Computed values

Q: What does PBEsol give for In1 Zn2 [C2/m]?
A: The formation energy is 0.1 eV/atom.

Q: What does HSE06 give for α-Pt2Si (+1.8% shear strain between [110] and [001])?
A: The calculated band gap is 0.0 eV.

Task: estimate the PBEsol result for In3Al2P2Sb3 [R3m] (+1.5% biaxial strain in the (0001) plane).
Answer: volume 29 Å³/atom

Task: estimate the PET-OMat-S (machine-learned potential) result for Y2Sc3In2N7 [R3m] (-1.5% biaxial strain in the (0001) plane).
Answer: volume 13 Å³/atom

Task: estimate the LDA result for Ca1 O1 [P6_3/mmc] (+0.75% biaxial strain in the (0001) plane).
Answer: volume 13 Å³/atom
When unstrained Ca1 O1 (Fm-3m) is measured, the volume is 13.92 Å³/atom (298 K, diffraction).

Q: What does r2SCAN give for ferroelectric orthorhombic ZrO2 (-0.5% biaxial strain in the (010) plane)?
A: The energy relative to the unstrained cell is 0.704 meV/atom and the mean in-plane stress, positive in tension is -1.975 GPa.

Q: What does optB88-vdW give for O6 Pb2 Ti1 Zr1 [Cm] (-4.5% biaxial strain in the (010) plane)?
A: The energy relative to the unstrained cell is 45.86 meV/atom and the mean in-plane stress, positive in tension is -12.39 GPa.

Task: estimate the MS-PBEl result for Al5 Cu1 [P2/m].
Answer: volume 15 Å³/atom

Task: estimate the r2SCAN result for cubic BAs [F-43m] (-1% uniaxial strain along [001]).
Answer: lowest optical phonon at the zone centre (negative if imaginary) 703.3 cm⁻¹, mean lattice thermal conductivity at 300 K 1403 W/(m K), lattice thermal conductivity across the c axis at 300 K 1415 W/(m K), lattice thermal conductivity along the c axis at 300 K 1380 W/(m K) and mean lattice thermal conductivity at 300 K with a single isotope of each element 1646 W/(m K)
In experiments on unstrained BAs (F-43m), the thermal conductivity is 2400 W/(m K) (295 K, nanosecond TDTR with no transducer). In experiments on unstrained BAs (zincblende, F-43m), the thermal conductivity is 1300 W/(m K) (single crystal, 298 K) and the thermal conductivity is 1260 W/(m K) (single crystal, 298 K, isotopically pure 10B, highest of many spots, time-domain thermoreflectance).

Q: What does LDA give for Ca2 H1 N1 [R3m]?
A: The calculated smallest direct gap is 2.046 eV.

Task: estimate the HSE06 result for Br6 K1 Pb2 Tl1 [R3] (remark: without LO-TO splitting).
Answer: highest zone-center phonon frequency 145 cm-1

Task: estimate the PET-OMAD-S (machine-learned potential) result for C4 V3 Zr1 [Pm-3m].
Answer: lowest optical phonon at the zone centre (negative if imaginary) 161.9 cm⁻¹

Task: estimate the PBEsol result for Ca2MgSe3 [P-3m1].
Answer: bulk modulus 56 GPa

Task: estimate the PBEsol result for Al2 Ca1 O4 [P2_1/m] (-2.4% uniaxial strain along [100]).
Answer: energy relative to the unstrained cell 7.494 meV/atom and uniaxial stress, positive in tension -9.841 GPa

Q: What does optB86b-vdW give for Se4 Sn2 Ta1 Te2 [C2/m] (-1% biaxial strain in the (001) plane)?
A: The density of states within about 0.2 eV of the Fermi level is 0.505 states/eV per atom.

Task: estimate the PBEsol result for As1 P2 Se1 Y4 [P2/m] (+1.5% biaxial strain in the (001) plane).
Answer: lowest optical phonon at the zone centre (negative if imaginary) 100.2 cm⁻¹

Q: What does PBEsol give for As1 Ca1 Cd1 Na1 [F-43m]?
A: The bulk modulus is 38 GPa.

Q: What does PBEsol give for Al1 Co1 Nb1 Ni1 [F-43m] (at 1.5 GPa)?
A: The volume is 13 Å³/atom.

Q: What does HSE06 give for V4N3 [I4/mmm] (on the lattice of Nb4N3)?
A: The calculated band gap is 0.0 eV.

Q: What does PBEsol give for Al1 Mo1 N1 Si1 [P6_3mc]?
A: The calculated band gap is 0.0 eV.

Q: What does r2SCAN give for B1 Ga1 P2 [P3m1] (+3% biaxial strain in the (0001) plane, other dimensions held)?
A: The lowest optical phonon at the zone centre (negative if imaginary) is 76.56 cm⁻¹.

Task: estimate the HSE06 result for Hf1 O8 Ti1 Zr2 [Pm] (at 1.5 GPa).
Answer: calculated smallest direct gap 5.233 eV

Q: What does r²SCAN+SOC give for Ga1 In2 Se1 Te2 [P-3m1] (+3% biaxial strain in the (11-20) plane)?
A: The volume is 28 Å³/atom.

Task: estimate the r2SCAN result for Ba1 Cu2 Mg1 P2 [P-3m1].
Answer: lowest optical phonon at the zone centre (negative if imaginary) 82.33 cm⁻¹

Task: estimate the HSE06+D3 result for Ga2 S1 Se1 [C2/m].
Answer: volume 24 Å³/atom

Task: estimate the r2SCAN result for Al1 In1 Mg2 Sr1 [I4mm].
Answer: formation energy -0.3 eV/atom

Q: What does PBEsol give for SrAlGaPo4 [I222]?
A: The formation energy is -0.5 eV/atom.

Task: estimate the PBEsol result for In1 N2 Sc1 [R3m].
Answer: elastic constant C33 228.2 GPa, elastic constant C44 35.07 GPa, Poisson's ratio (Hill average) 0.354, longitudinal speed of sound in a polycrystal 6.209 km/s, transverse speed of sound in a polycrystal 2.952 km/s and elastic Debye temperature 402.4 K

Q: What does N12 give for V2In [I4/mmm] (-1% biaxial strain in the (001) plane)?
A: The volume is 16 Å³/atom.

Q: What does r²SCAN+D3(BJ) give for Ag1 Al2 Br1 O3 [Cm] (remark: doubtful: it includes the strain energy of another functional's geometry)?
A: The formation energy is -2.3 eV/atom.

Task: estimate the OFR2 result for In1 Pd2 W1 [P4/mmm].
Answer: density of states within about 0.2 eV of the Fermi level 0.620 states/eV per atom

Task: estimate the r²SCAN+D3(BJ)-ATM result for Mg2CdZnTe2Se2 [Pmm2].
Answer: hole mass (harmonic mean over directions) 0.387 m_e, highest zone-centre vibration of the computed cell 279.8 cm⁻¹ and energy of mixing from Mg2CdZnTe4 and Mg2CdZnSe4 in the Pmm2 structure 20.55 meV/atom